First-principles data

Cr2TiTe4 [C2/m] / r2SCAN / V/N 25 Å³/atom
Hf4Mo [C2/m, no. 12] / HSE06 / DOS within ~0.4 eV of EF 0.762 states/eV per atom
Zr2Al [Cmcm, no. 63] / r2SCAN / calculated density 5.608 g/cm3 / average nearest-neighbor distance ⟨dNN⟩ 2.982 Å / cell parameter a 3.215 Å / b lattice parameter 15.45 Å / c-axis lattice parameter 4.996 Å / mean bond length at the Zr site for 12-fold coordination 3.091 Å [observed: Zr2Al (phase not stated): density 5.654 g/cm³ (X-ray density)]
Mn3Fe3Ge2 [Pmmn, no. 59], 2 + 2 superlattice / PET-OMat-S (machine-learned potential) / V/N 12 Å³/atom
InGaBiAs [P-4m2], 2 + 2 superlattice / PET-MAD-S 1.6 (machine-learned potential) / bulk modulus 47 GPa
FeCoNi2 [P4/mmm, no. 123] / WC / DOS within ~0.4 eV of EF 0.807 states/eV per atom / DOS spin polarization near EF -48.68 % / largest single-site spin moment (m_max) 2.680 μ_B
MgZnC [P4/nmm, no. 129], 3 + 3 superlattice / PET-OMat-S (machine-learned potential) / heat of formation 0.5 eV per atom
NiAl2 [Fm-3m] / SCAN / computed band gap 0.0 eV
ZrMoSe4 [Cm] / r²SCAN+rVV10 / computed band gap 0.0 eV
MnSnNi6 [P4/mmm, no. 123], 1 + 1 superlattice / WC / net magnetization 0.6 Bohr magnetons per atom
WV4 [I4/m, no. 87] / EV93 / DOS within ~0.4 eV of EF 1.390 states/eV per atom
PtAg5 [P4/mmm, no. 123] / PBEsol / heat of formation 0.0 eV per atom
Ag2AlGaS4 [I-4, no. 82], 1 + 1 superlattice / EV93 / electron band mass 0.25 m_0
PbZnSe2, 2D form / PBEsol (remark: doubtful) / E_vac − E_CBM 2.7 eV
YNi2Ge2 [P4/nmm, no. 129] / HSE06 / heat of formation -0.8 eV per atom
NaAgCdSeS [P3m1, no. 156], 3 + 3 superlattice / CAM-B3LYP / computed band gap 3.3 eV
Ba2MoWO8 [I-4, no. 82], 1 + 1 superlattice / PET-OMat-S (machine-learned potential) / polycrystalline shear modulus in the Voigt-Reuss-Hill approximation 22.80 GPa / VRH Young's modulus 60.02 GPa / ω_max(Γ) of the simulation cell 872.4 cm-1 / Voigt-Reuss-Hill Poisson ratio ν_VRH 0.316 / polycrystalline longitudinal sound velocity 3.972 km/s / vt (polycrystal) 2.059 km/s
Li3AgH4Se4 [P2] / HSE06+BSE / index of refraction at 589 nm (excitons included) 2.258
Ir2TeSeF2 [P3m1], 2 + 2 superlattice / PET-MAD-S 1.6+D3(BJ) (machine-learned potential) / heat of formation -0.7 eV per atom
CrFeCoRu [Pmm2, no. 25], 2 + 2 superlattice / MACE-MPA-0 (machine-learned potential) / polycrystalline shear modulus in the Voigt-Reuss-Hill approximation 103.7 GPa / VRH Young's modulus 262.8 GPa / Voigt-Reuss-Hill Poisson ratio ν_VRH 0.267 / polycrystalline longitudinal sound velocity 5.891 km/s / vt (polycrystal) 3.322 km/s / Debye temperature from elastic wave velocities 482.9 K
Zn2STe [I-42d, no. 122] / PET-MAD-S 1.6 (machine-learned potential) / heat of formation -0.8 eV per atom
TiZnMg2 [P4/mmm] / HSE06 / heat of formation 0.1 eV per atom
MoCoNi3 [Cm, no. 8] / PBEsol / V/N 11 Å³/atom
Au2In3 [P-3m1, no. 164] / optB88-vdW (remark: doubtful: it includes the strain energy of another functional's geometry) / heat of formation -0.1 eV per atom
NbWFe2Co8 [P-4m2], 1 + 1 superlattice / mBEEF / net magnetization 1.3 Bohr magnetons per atom
Zr2Ta2Pt4SiGe3 [Pm, no. 6], 1 + 1 superlattice / PBEsol / DOS within ~0.4 eV of EF 0.475 states/eV per atom
Ni2MnFe [Pmmm, no. 47], 3 + 3 superlattice / PBEsol (remark: doubtful) / heat of formation -0.1 eV per atom
Sc2Ru3Co [R-3m] / LDA / DOS within ~0.4 eV of EF 1.153 states/eV per atom / DOS spin polarization near EF -7.37 % / largest single-site spin moment (m_max) 0.311 μ_B
Sc2Pt2Pd2ZnCd [P-4m2, no. 115], 1 + 1 superlattice / LDA (VWN) / DOS within ~0.4 eV of EF 0.439 states/eV per atom
Zr3AlB [Pm-3m, no. 221] / PBEsol / heat of formation -0.4 eV per atom
Mg2YSiGe [Cmmm, no. 65], 1 + 1 superlattice / PET-OMat-S (machine-learned potential) / bulk modulus 63 GPa
B2 RhAl [Pm-3m] / PBEsol / heat of formation -1.1 eV per atom [observed: formation enthalpy -212.7 kJ/mol (powder, direct synthesis calorimetry)]